With DFT-PBEsol, we obtain for Ni2V2Se3S3 (space group #6) a N(E) within ~0.2 eV of EF of 0.602 states/eV per atom. Calculations on Nb2Se3 (space group P21/m) (+4.5% shear strain between [001] and [010]) with LAK yield a N(E) within ~0.2 eV of EF of 0.431 states/eV per atom. Calculations on PdAu (space group #221) with TPSS yield a N(E) within ~0.2 eV of EF of 0.756 states/eV per atom and an average electron speed at the Fermi level of 4.305 10⁵ m/s. With DFT (LDA), we obtain for ThCr2Si2-type BaRh2As2 (space group #139) ([001] axis strained by +2%, remaining dimensions unchanged) a N(E) within ~0.2 eV of EF of 0.713 states/eV per atom. With WC, we obtain for Hg2CdTe3 (space group P-3m1) a N(E) within ~0.2 eV of EF of 0.528 states/eV per atom. With SOGGA, we obtain for AgCuZnGeTe4 (space group #82) (ε_biax = +2% in the (001) plane, all other strains zero) a N(E) within ~0.2 eV of EF of 0.125 states/eV per atom, an E_strained − E_unstrained of 7.448 meV/atom and a mean in-plane normal stress in the tension-positive convention of 2.105 GPa. Calculations on SrMn3O4 (space group P4/mmm) (on the lattice of SrCu3O4) with DFT-PBEsol yield a N(E) within ~0.2 eV of EF of 0.434 states/eV per atom and a largest local magnetic moment (spin contribution) of 3.214 Bohr magnetons. Calculations on CrCo3 (space group #221) with BLYP yield a N(E) within ~0.2 eV of EF of 1.453 states/eV per atom and an average electron speed at the Fermi level of 2.111 10⁵ m/s. Calculations on hcp cobalt (space group #194) (uniaxially strained by -0.8% along [1-100]) with TM yield a N(E) within ~0.2 eV of EF of 0.839 states/eV per atom, a spin polarisation near the Fermi level of -65.89 %, a largest local magnetic moment (spin contribution) of 1.627 Bohr magnetons, an E_strained − E_unstrained of 0.605 meV/atom and an axial stress under uniaxial loading (tensile positive) of -2.362 GPa. When unstrained Co (P63/mmc) is measured, the ordered moment is 1.71 μB (powder, for Co). Calculations on PtCu3Al (space group #44) with DFT-HSE06 yield a N(E) within ~0.2 eV of EF of 0.255 states/eV per atom. With optPBE-vdW, we obtain for RePd5 (space group #65) ((001) in-plane biaxial strain of -1.2%) a N(E) within ~0.2 eV of EF of 1.014 states/eV per atom, an E_strained − E_unstrained of 3.748 meV/atom and a mean in-plane normal stress in the tension-positive convention of -3.307 GPa. With r2SCAN+SOC, we obtain for PoCl2 (space group P4/mmm) (started as P4/mmm) a N(E) within ~0.2 eV of EF of 0.295 states/eV per atom and an average electron speed at the Fermi level of 6.498 10⁵ m/s.